Calculated properties

monoclinic AuAgSn3 [#5]
functional: WC
lowest optical phonon frequency at Γ (imaginary shown as negative): 10.39 cm^-1

B1 HfN
functional: SCAN
density of states N(E) averaged over approximately EF ± 0.2 eV: 0.291 states/eV per atom
avg. Fermi velocity vF: 11.31 10⁵ m/s
VRH shear modulus G: 168.3 GPa
polycrystalline Young's modulus (Hill): 423.4 GPa
single-crystal elastic constant C11: 636.0 GPa
single-crystal elastic constant C12: 119.4 GPa
experiment: shear modulus = 174 GPa (rock salt), Young's modulus = 530 GPa (fcc), C11 = 679 GPa (295 K, neutron scattering), C12 = 119 GPa (rock salt)

orthorhombic Ru3Co [#25], same cell size and shape as Ru3Ir
functional: DFT-PBEsol
mean nearest-neighbor separation: 2.632 angstrom
average distance from the Co site to its 12 nearest neighbors: 2.664 angstrom

trigonal HfMoN2 [#156], (0001)-plane biaxial strain: -0.8%
functional: DFT-PBEsol
density of states N(E) averaged over approximately EF ± 0.4 eV: 0.350 states/eV per atom
E_strain: 2.528 meV atom⁻¹
mean in-plane normal stress in the tension-positive convention: -4.743 GPa

B2NP [R3m], +1% biaxial strain in the (0001) plane
functional: DFT (LDA)
calculated band gap: 0.43 eV

hexagonal Pt4InGa [#187]
functional: DFT (LDA)
mass per unit volume: 17.39 g/cc
mean nearest-neighbor separation: 2.595 angstrom
unit-cell edge length a: 4.383 angstrom
lattice parameter c: 5.538 angstrom
average distance from the Pt site to its first coordination shell: 2.824 angstrom

orthorhombic Ba2TiRuO6 [#38]
functional: DFT-r2SCAN
density of states N(E) averaged over approximately EF ± 0.2 eV: 0.145 states/eV per atom
spin polarization near EF: -84.36 %

orthorhombic InGa4P5 [#44], under uniaxial strain of +4.5% in the [100] direction
functional: TASK
direction-averaged hole mass mh (harmonic mean): 0.236 m₀

zinc-blende InP [F-43m], -1% uniaxial strain along [111]
functional: DFT-PBEsol
unit-cell edge length a: 5.869 angstrom
mass per unit volume: 4.791 g/cc
mean nearest-neighbor separation: 2.535 angstrom
minimum distance from P to its nearest neighbors: 2.535 angstrom
distance from phosphorus to the furthest atom in its first coordination sphere: 2.543 angstrom
mean transverse normal strain: 0.238 %
experiment: unstrained InP (cubic, F-43m): density = 4.79 g/cm³; unstrained InP (zincblende, F-43m): a = 5.868 Å (77 K)

Ni2GeO4 [Fd-3m], +1.5% biaxial strain in the (001) plane
functional: mBJ
CBM effective mass: 0.42 m₀

hexagonal SiC [#194]
functional: GFN1-xTB (tight binding)
CBM effective mass: 0.65 m₀
experiment: SiC (α, wurtzite, P63mc): electron mass = 0.6 m_e

NbW2Mo [Imm2], +3.6% shear strain between [001] and [100]
functional: DFT-PBE
density of states N(E) averaged over approximately EF ± 0.2 eV: 0.434 states/eV per atom
E_strain: 7.039 meV atom⁻¹
shearing stress (τ): 3.752 GPa

YMnGe2O7 [Cmme]
functional: PBE+U
formation energy per atom: -2.56 eV atom⁻¹

Bi3InN4 [Pm-3m]
functional: PET-MAD-S 1.6 (machine-learned potential)
VRH shear modulus G: 77.73 GPa
polycrystalline Young's modulus (Hill): 198.3 GPa
single-crystal elastic constant C11: 269.5 GPa
single-crystal elastic constant C12: 86.19 GPa
single-crystal elastic constant C44: 69.64 GPa

hexagonal In2VCS [#187]
functional: DFT-PBEsol
formation energy per atom: 0.21 eV atom⁻¹

Ga4AlN2Sb3 [R3m]
functional: DFT-PBEsol
density of states N(E) averaged over approximately EF ± 0.2 eV: 0.309 states/eV per atom

tetragonal CaSrSn2O6 [#123], at 3 GPa
functional: HSE06@PBE
calculated direct gap Eg,dir: 4.566 eV

NaLi2CuS2 [P-6m2]
functional: DFT-PBEsol
CBM effective mass: 0.13 m₀

rhombohedral LaFeO3
functional: DFT-PBEsol
direction-averaged hole mass mh (harmonic mean): 0.520 m₀
largest atomic spin magnetic moment: 3.653 Bohr magnetons
experiment: LaFeO3 (orthorhombic perovskite, Pnma): ordered moment = 4.6 μB (for Fe)

monoclinic Nb2W2Se7Te [#8]
functional: DFT (LDA)
remark: doubtful: it includes the strain energy of another functional's geometry
formation energy per atom: -0.68 eV atom⁻¹

orthorhombic GeSiO4 [#44]
functional: DFT-r2SCAN
remark: doubtful
direction-averaged hole mass mh (harmonic mean): 2.143 m₀

BeIBr [Ima2], -2.4% biaxial strain in the (001) plane
functional: r2SCAN+D3(BJ)
unit-cell edge length a: 5.620 angstrom
cell parameter along the b axis: 5.806 angstrom
lattice parameter c: 11.11 angstrom
mass per unit volume: 3.955 g/cc
mean nearest-neighbor separation: 2.259 angstrom
minimum distance from I to its nearest neighbors: 2.408 angstrom

tetragonal Cd2SeTe [#115]
functional: DFT-PBE
average volume per atom: 32.9 Å³/atom

Zn10SSe8Te [Cm], -3% biaxial strain in the (001) plane
functional: DFT-PBEsol
E_strain: 16.02 meV atom⁻¹
mean in-plane normal stress in the tension-positive convention: -3.690 GPa

Si5C4Ge [I-4], +0.5% biaxial strain in the (001) plane
functional: DFT-PBE
average volume per atom: 12.3 Å³/atom

cubic SrCaNb2O6 [#225]
functional: DFT-PBEsol
formation energy per atom: -2.87 eV atom⁻¹

Sr2HfRuO6 [I4/m], +1% biaxial strain in the (100) plane
functional: RPBE
magnetic moment: 0.20 μB/atom

cubic diamond (C)
functional: PBEsol0
calculated direct gap Eg,dir: 7.716 eV
experiment: smallest direct gap = 7.12 eV (diamond, natural diamond, onset of direct absorption, optical absorption)

orthorhombic GaAlPAs [#25], under uniaxial strain of -0.8% in the [010] direction
functional: DFT-PBEsol
remark: doubtful
static dielectric constant ε0: 12.5

In [I41/amd]
functional: DFT-PBEsol
remark: without LO-TO splitting
highest phonon wavenumber at q = 0 (without LO–TO splitting): 120 cm^-1

hexagonal InGaSSe [#187], under uniaxial strain of -2% in the [0001] direction
functional: PBE+D3(BJ)
average volume per atom: 24.9 Å³/atom

θ-Al2Cu [I4/mcm]
functional: DFT (LDA)
remark: doubtful: it includes the strain energy of another functional's geometry
formation energy per atom: -0.19 eV atom⁻¹
experiment: formation enthalpy = -9.75 kcal/mol, or -0.141 eV/atom (298 K)